We ran r2SCAN+rVV10 shifted to the HSE06 gap on NaSrAs (space group Pnma) and found that its long-wavelength index of refraction is 2.74, its ε_∞ is 7.52, its refractive index at a wavelength of 589 nm is 3.43, its optical anisotropy Δn in the long-wavelength limit is 0.072, its birefringence Δn at 589 nm is 0.248 and its optical absorption edge at 1 μm⁻¹ (direct transitions only) is 1.81 eV.
When TlEu(SO4)2 (space group P2/c) is calculated with r2SCAN meta-GGA, the electron effective mass m_e* along the b direction is 26 mₑ.
When ZrAg2 (space group I4/mmm) is calculated with r2SCAN meta-GGA, the small-sphere absorption in water over the 400–700 nm range is 19 μm²/μm³ and the small-sphere absorption in water over the 700–1350 nm range is 4.5 μm²/μm³.
We ran r2SCAN+U+rVV10 on Tl3MoBr2Cl6 (space group P-1) and found that its cell volume per atom is 27.7 Å³/atom.
We ran r2SCAN meta-GGA on PdGeSbO6 (space group C2/c) and found that its elastic tensor component C11 is 342 GPa, its elastic tensor component C12 is 170 GPa, its elastic tensor component C13 is 110 GPa, its elastic tensor component C22 is 329 GPa, its elastic tensor component C23 is 103 GPa and its elastic tensor component C33 is 215 GPa.
We ran r2SCAN+rVV10 on ordered HfTe1.5Se0.5 (space group P-3m1) and found that its reflectance at a wavelength of 450 nm is 28 %, its reflectance at a wavelength of 550 nm is 42 %, its reflectance at a wavelength of 633 nm is 42 % and its reflectance at a wavelength of 650 nm is 42 %.
We ran r2SCAN meta-GGA on CaMgZn (space group P-62m) and found that its average Ca Bader charge is 1.31 e, its average Mg Bader charge is 1.01 e and its average Zn Bader charge is -2.32 e.
We ran r2SCAN+U on CsBaNpBr6 (space group P-31c) and found that its opposite-spin valence band edge below the VBM is 1.56 eV and its opposite-spin CBM relative to the overall CBM is 0.84 eV.
When pyrite-type platinum diarsenide is calculated with r2SCAN meta-GGA, the incompressibility is 153 GPa. Measurements on PtAs2 (Pa-3) find a bulk modulus of 220 GPa (high-pressure equation of state).
When SrScPt2 (space group P4/mmm) is calculated with r2SCAN meta-GGA, the cell volume per atom is 20.9 Å³/atom.
When Cs2SeOF4 (space group Cmcm) is calculated with r2SCAN meta-GGA, the average Cs Bader charge is 0.93 e, the average Se Bader charge is 2.20 e, the average O Bader charge is -1.11 e and the average F Bader charge is -0.74 e.
We ran r2SCAN meta-GGA on CePdCuGe2 (space group I-4m2) and found that its free-carrier plasma frequency is 3.90 eV, its rms Fermi velocity ⟨v_F²⟩^(1/2) is 4.58 ×10⁵ m/s, its λ × ρ_0 is 15.9 ×10⁻¹⁶ Ω m², its minimum plasma frequency is 3.51 eV, its maximum plasma frequency is 4.57 eV and its best-axis ρλ is 11.1 ×10⁻¹⁶ Ω m².